Pd2Al (space group Pnma) by MS2 -> V/N 14.2 Å^3/atom
triclinic AgBiP$_{2}$S$_{6}$ (space group P$\bar{1}$) by r2SCAN+rVV10 -> V/N 21.9 Å^3/atom [expt.: volume 21.67 Å³/atom (293 K, diffraction)]
K$_{4}$Si$_{23}$ clathrate by HSEsol -> V/N 19.8 Å^3/atom [expt.: volume 20.24 Å³/atom (diffraction)]
farringtonite Mg3(PO4)2 (space group P21/c) by HSE06+D3 -> V/N 11.9 Å^3/atom [expt.: volume 12.18 Å³/atom (diffraction)]
tetragonal niobium silicide Nb$_{5}$Si$_{3}$ (space group I4/mcm) by r2SCAN-L -> V/N 16.1 Å^3/atom [expt.: volume 16.03 Å³/atom (diffraction)]
hexagonal intermetallic NbCo$_{3}$ (space group P6$_{3}$mc) by revPBE+D3 -> V/N 11.8 Å^3/atom
L12 UAl$_{3}$ by MACE-MPA-0 (a learned potential that was trained on PBE), at its own relaxed structure and not DFT's -> V/N 19.2 Å^3/atom [expt.: volume 19.23 Å³/atom (diffraction)]
double perovskite Ba$_{2}$ZnWO$_{6}$ by revPBE+D3 -> V/N 13.5 Å^3/atom [expt.: volume 13.37 Å³/atom (diffraction)]